DFT results

Crystal, Symmetry, Case, Functional, Remark, Result, experimental value
Cs3SbTe4, I-43m, (110) surface, r2SCAN+rVV10, -, VBM depth below vacuum 3.61 eV, -
Co₂Rh, Pnma, (101)-oriented surface, PBEsol, -, work function Φ 5.06 eV, -
CsAgI₂, Cmcm, -, the RPA on the volume (on r2SCAN's orbitals), -, equilibrium volume V0 within the random phase approximation (RPA) 39.93 Å3/atom, -
Ba₃HfSe₅, P6₃/mcm, -, r2SCAN, -, mass per unit volume 6.20 g/cm³; energy above the lowest-energy combination of other phases 143 meV per atom; cohesive energy Ec 4.79 eV/atom; total DOS at the Fermi energy 0.25 per eV per atom, -
MnRu₄AlB₂, P6̄m2, -, r2SCAN, -, highest magnetic moment on any atom 3.69 μ_B; magnetization 0.00 T; magnitude of the spin polarization at the Fermi level 0.00 %; ferromagnetic stabilization energy relative to the lowest competing magnetic order -144 meV per magnetic atom, -
Heusler Co₂MnGe, -, (210)-oriented surface, r2SCAN, -, work function Φ 4.15 eV, -
Sc₅Ni₂Sb, I4/mcm, -, PBEsol, -, magnetization M 0.00 μB per atom, -
AgV₂O₅, C2, -, r2SCAN+U, -, atomic volume 13.9 Å3/atom, -
Rh2OS2, P-3c1, -, r2SCAN+rVV10, -, atomic volume 14.2 Å3/atom, -
Ca₃LaSb₃, R3c, (022̄1)-oriented surface, r2SCAN+rVV10, may be polar, E_surf 0.96 J m⁻², -
HfZnSi₂, Pmma, -, r2SCAN, -, mass per unit volume 7.33 g/cm³; energy above the lowest-energy combination of other phases 53 meV per atom; cohesive energy Ec 4.67 eV/atom; total DOS at the Fermi energy 0.23 per eV per atom, -
covellite CuS, -, -, r2SCAN, -, atomic volume 16.8 Å3/atom, volume = 16.97 Å³/atom (diffraction)
Mg₂Ga₂Tc₂O₉, P3̄c1, -, r2SCAN, -, highest magnetic moment on any atom 1.69 μ_B; magnetization 0.00 T; ferromagnetic stabilization energy relative to the lowest competing magnetic order -69.1 meV per magnetic atom, -
BaAg2O2, I41/amd, -, HSE06, -, theoretical Eg 3.06 eV, -
V₆Fe₁₂Ga₅Ge, Cmmm, (111)-oriented surface, r2SCAN, -, E_surf 2.31 J m⁻², -
zincblende CrN, -, (111)-oriented surface, r2SCAN, -, E_surf 1.52 J m⁻², -